* CuFeI4 [C2]: HISS calculated widest gap in the density of states around E$_F$ 2.138 eV, calculated E$_{gap}$ (HOMO-LUMO) 2.138 eV, maximum atom-resolved spin moment 3.938 μ_B
* In3GaTe4 [R-3m]: DFT-r2SCAN average volume per atom 29.1 Å^3/atom
* GdBaO$_3$ [R$\bar{3}$c]: DFT-HSE06 spin polarisation in the vicinity of the Fermi level 99.99 %, maximum atom-resolved spin moment 6.791 μ_B
* GaInN$_2$ [Pm], point defect Sc$_\text{In}$ (site 2 of 3), substituted fraction x = 1/6: vdW-DF3-opt2 calculated widest gap in the density of states around E$_F$ 0.422 eV, calculated E$_{gap}$ (HOMO-LUMO) 0.422 eV; vs experimental value: In0.5Ga0.5N (alloy, wurtzite, P63mc): band gap 1.75 eV (film, 295 K, optical absorption)
* Ga$_4$Pd$_6$Y [P$\bar{6}$m2], neutral point defect Y$_\text{Pd}$ (4-fold site), 33-site supercell: DFT-PBEsol DOS within ~0.4 eV of E$_F$ 0.404 states/eV per atom
* HfSTe [P3m1]: HSE06+D3(BJ) (remark: doubtful: it includes the strain energy of another functional's geometry) formation energy -1.40 eV/atom
* U3PdPt2In3 [P-6]: MACE-MPA-0 (machine-learned potential) compression modulus 105 GPa
* RbWBr6 [R-3m]: BEEF-vdW (remark: doubtful: a missing or small moment may come from starting with too little spin, or none) calculated VBM–CBM gap 0.00 eV
* monoclinic gallium telluride [C2/m], point defect Sn$_\text{Te}$ (site 3 of 3), substituted fraction x = 1/18: HSE06+D3(BJ) calculated widest gap in the density of states around E$_F$ 0.704 eV, calculated E$_{gap}$ (HOMO-LUMO) 0.000 eV; vs experimental value: undoped GaTe (layered, C2/m): band gap 1.66 eV (300 K)
* Ca2CrTaO6 [C2/m], neutral Ca vacancy, 40-atom cell: DFT-r2SCAN (remark: not the ground state) mean radial shift ⟨Δr⟩ of the defect's first neighbours (negative if inward) 0.163 Å, greatest distance moved by any host atom 0.171 Å
* SrLaO4 [Cm], (010) surface, 10.1 Å film: r²SCAN+D3(BJ)-ATM workfunction 4.43 eV
* Ca$_5$Ge$_3$ [I4/mcm], neutral point defect Ge$_\text{i}$, 32-site supercell: v2-sregTM (remark: doubtful: the average over energy may be far from the value at the Fermi level itself, and can even change the other way) DOS within ~0.4 eV of E$_F$ 0.380 states/eV per atom